Computed values

Within PET-MAD-S 1.6 (machine-learned potential), Al2CNTi4 (No. 164) is found to have a ΔHf of -1.1 eV atom⁻¹.

Experimentally, MgTe (P63mc) has a formation enthalpy of -208 kJ/mol, or -1.08 eV/atom (powder, tabulated experimental enthalpy). MgTe (No. 225) (starting from the halite prototype) was studied in LDA, where its ΔHf equals -0.9 eV atom⁻¹.

Within MACE-MPA-0 (machine-learned potential), ordered Ga0.25Al0.75S (No. 121) is found to have a ΔHf of -0.4 eV atom⁻¹.

Within SCAN, Se10Ta3V (No. 38) (remark: doubtful: it includes the strain energy of another functional's geometry) is found to have a ΔHf of -0.4 eV atom⁻¹.